Calculated properties

orthorhombic ZnInAl4As5Te (space group Pmn2_1)
functional: HSE06 with spin-orbit coupling where it matters, averaged at 300 K, over all directions
⟨mh*⟩ (HSE06): 0.46 m_e

orthorhombic SmNiGa4 (space group Cmcm)
functional: r2SCAN
volumetric mass density: 7.85 g/cm³
energy above the lowest-energy combination of other phases: 18 meV per atom
electronic DOS g(EF): 0.31 per eV per atom

rhombohedral AcO (space group R-3m)
functional: r2SCAN+rVV10
K0: 87 GPa

orthorhombic ordered Na0.5Li1.5Mg3W5N10 (space group Pmm2)
functional: r2SCAN
shear modulus: 152 GPa
Young modulus: 375 GPa

orthorhombic Au2CuAl (space group Pmm2)
functional: PBEsol
ΔEf: -0.3 eV per atom

monoclinic ordered Sn0.5Ge0.5O2 (space group P2_1/c)
functional: r2SCAN
volume: 11 Å^3/atom

delafossite CuCoO2 (space group R-3m), nonmagnetic calculation
functional: r2SCAN+U
K0: 201 GPa

rhombohedral Pt8PTe7 (space group R3m), (0001) face
functional: BEEF-vdW, on RPBE's structures
H adsorption energy (BEEF-vdW): -0.11 eV
BEEF-vdW-computed energy of adsorption for CO: -0.08 eV
BEEF-vdW adsorption energy difference E_ads(H) − E_ads(CO): -0.02 eV

monoclinic Mg4Mo2O9 (space group C2/c)
functional: r2SCAN+U
volume: 11 Å^3/atom

orthorhombic CaCdFeGaO5 (space group P2_12_12_1)
functional: r2SCAN+U
volumetric mass density: 5.42 g/cm³
energy above the lowest-energy combination of other phases: 17 meV per atom

triclinic Na6Ca4(O2)(SO4)6 (space group P1)
functional: HSE06
theoretical Eg: 5.2 eV

tetragonal Pb31PtSe32 (space group P4/mmm)
functional: HSEsol
theoretical Eg: 0.3 eV

monoclinic In12Ga11Si2P23 (space group Cm)
functional: r2SCANh
theoretical fundamental gap including spin–orbit effects: 1.40 eV
volumetric mass density: 4.41 g/cm³
energy above the lowest-energy combination of other phases: 55 meV per atom

ilmenite-type TiSnO3 (space group R-3)
functional: HSE06+D3
theoretical Eg: 1.7 eV
measured: band gap = 1.82 eV (powder, diffuse reflectance)

tetragonal ordered LaGa0.5Al0.5N2 (space group I-4)
functional: r2SCAN
volume: 14 Å^3/atom

tetragonal Ta5S2 (space group I4/mmm)
functional: r2SCAN
shear modulus: 53 GPa
Young modulus: 132 GPa

Ti3N4 (space group P-3m1), (0001) surface
functional: r2SCAN
surface energy σ: 0.7 J m-2

hexagonal Hf3WC4 (space group P6_3/mmc)
functional: r2SCAN
volumetric mass density: 13.49 g/cm³
energy above the lowest-energy combination of other phases: 17 meV per atom
crystal binding energy relative to isolated atoms: 8.03 eV per atom
electronic DOS g(EF): 0.06 per eV per atom

cubic SrCaN (space group F-43m)
functional: vdW-DF-cx
volume: 25 Å^3/atom

hexagonal LiPt (space group P-6m2)
functional: PBEsol
volumetric mass density: 12.46 g/cm³
energy above the lowest-energy combination of other phases: -71 meV per atom
electronic DOS g(EF): 0.30 per eV per atom

Zr2Ge2PS (space group P4mm)
functional: r2SCAN
ΔEf: -1.1 eV per atom

hexagonal Sc6RuSb2 (space group P-62m), neutral antimony vacancy, at the Sb-rich extreme
functional: r2SCAN
formation energy E_f: 3.8 eV

η-W3Ni3C
functional: r2SCAN
ΔEf: 0.0 eV per atom

orthorhombic Mg3Ni4P4 (space group Immm)
functional: r2SCAN
ΔEf: -0.6 eV per atom